Q: What does PET-OMat-S (machine-learned potential) give for Mn₃PtAu₂Sb₃ [P3m1]?
A: The formation enthalpy is -0.12 eV/atom.

Q: What does PET-OMAD-S (machine-learned potential) give for GaSc₅N₆ [Amm2]?
A: The mean atomic volume is 12.8 Å^3/atom.

Task: estimate the PET-MAD-S 1.6 (machine-learned potential) result for rock-salt VC (10 GPa) (remark: without LO-TO splitting).
Answer: maximum zone-center phonon frequency (no LO-TO splitting) 565 cm-1

Task: estimate the DFT (LDA) result for SnGeSi2O8 [Pmmm] (+1.6% uniaxial strain along [010]).
Answer: harmonic mean of the directional hole effective masses 1.442 m_e

Task: estimate the DFT-PBEsol result for NiCu₄ [R-3m] (-1.2% [0001] uniaxial strain).
Answer: unit-cell parameter a 2.503 Å, unit-cell parameter c 30.36 Å, crystal density 9.462 g/cm³, mean nearest-neighbor separation 2.478 Å, min. Ni–1NN distance 2.463 Å and longest Ni–neighbour distance in the first coordination sphere 2.503 Å

Q: What does EAM (force field) give for Pd₂Au₃Ag [C2/m] (biaxially strained by +1% in the (001) plane, cell otherwise fixed)?
A: The strain energy Es is 3.527 meV atom⁻¹ and the half-trace of the in-plane stress tensor (compression negative) is 3.400 GPa.

Q: What does DFT-PBE give for CoFe [P-6m2] (remark: doubtful: a missing or small moment may come from starting with too little spin, or none)?
A: The basal-plane resistivity scaling figure of merit (ρ0λ) is 4.253 10⁻¹⁶ Ω m² and the product of resistivity and electron mean free path along the c direction is 4.131 10⁻¹⁶ Ω m².

Task: estimate the PET-OMat-S (machine-learned potential) result for alpha-WP₂ ((100) biaxial strain, ε = -1%).
Answer: mean atomic volume 14.7 Å^3/atom
Experiment gives unstrained WP2 (C2/m) a volume of 14.60 Å³/atom (diffraction).

Q: What does DFT-PBEsol give for ordered Si₀.₅Ge₀.₅ [Fm-3m]?
A: The mean atomic volume is 17.5 Å^3/atom.

Task: estimate the DFT (LDA) result for ZnBi₂SnO₆ [R3].
Answer: harmonic mean of the directional hole effective masses 2.097 m_e

Task: estimate the WC result for GaP [R-3m] ((0001) biaxial strain, ε = -1.5%).
Answer: computed energy gap 0.50 eV
When unstrained GaP (phase not stated) is measured, the band gap is 2.32 eV (77 K, indirect).

Q: What does r2SCAN+rVV10 give for Co₂NiSi₆ [P-3m1] ((0001) biaxial strain, ε = -0.5%)?
A: The DOS near EF (about ±0.2 eV) is 0.204 states/eV per atom.

Q: What does DFT-PBE give for V₂S₅ [Pbam] (1.5 GPa)?
A: The mean atomic volume is 22.1 Å^3/atom.

Q: What does DFT-PBE give for Co₃Ni₂Si₁₀ [Immm]?
A: The mean atomic volume is 12.9 Å^3/atom.

Q: What does DFT (LDA) give for YInN₂ [I4₁/amd] (remark: doubtful: it includes the strain energy of another functional's geometry)?
A: The formation enthalpy is -1.08 eV/atom.

Q: What does MACE-MPA-0 (machine-learned potential) give for CSiO₄ [I-4]?
A: The formation enthalpy is -1.98 eV/atom.

Q: What does DFT-r2SCAN give for Ta₄Al₃Ru [Im-3m] (in the Sc₄Al₃Ru lattice)?
A: The DOS near EF (about ±0.2 eV) is 1.071 states/eV per atom, the elastic stiffness constant C11 is 35.38 GPa, the elastic stiffness constant C12 is 142.0 GPa and the elastic stiffness constant C44 is 7.30 GPa.

Q: What does DFT (LDA) give for Ag5NiSn2 [Pmm2]?
A: The mean atomic volume is 16.6 Å^3/atom.

Q: What does DFT-PBEsol give for beta-CsCl (-1% [110] uniaxial strain)?
A: The computed minimum direct energy gap is 4.960 eV.
In the lab, unstrained CsCl (Pm-3m) shows a band gap of 8.3 eV.

Q: What does DFT-PBEsol give for wurtzite AlN?
A: The GH is 119.8 GPa, the E_Hill is 300.1 GPa, the elastic stiffness constant C11 is 381.3 GPa, the elastic stiffness constant C12 is 137.7 GPa and the elastic stiffness constant C13 is 107.4 GPa.
When it is measured, the shear modulus is 130.8 GPa, the Young's modulus is 345 GPa (bulk value), the C11 is 410 GPa, the C12 is 149 GPa and the C13 is 98.9 GPa (single crystal, 300 K).

Task: estimate the DFT-PBE result for SnWO₅ [Pmn2₁] (under uniaxial strain of +2.4% in the [001] direction, other dimensions fixed).
Answer: harmonic mean of the directional hole effective masses 2.332 m_e, strain energy Es 4.303 meV atom⁻¹ and applied uniaxial stress (σ > 0 for tension) 4.147 GPa

Task: estimate the DFT-PBE result for Na₃OI [Pm-3m].
Answer: mean atomic volume 21.3 Å^3/atom

Q: What does PET-OMat-S (machine-learned potential) give for CoCu [P-6m2]?
A: The lowest zone-centre optic mode frequency (negative when imaginary) is 110.9 cm-1.

Task: estimate the DFT-r2SCAN result for Ag₂MnFeF₇ [Imma].
Answer: largest local magnetic moment (spin contribution) 4.530 Bohr magnetons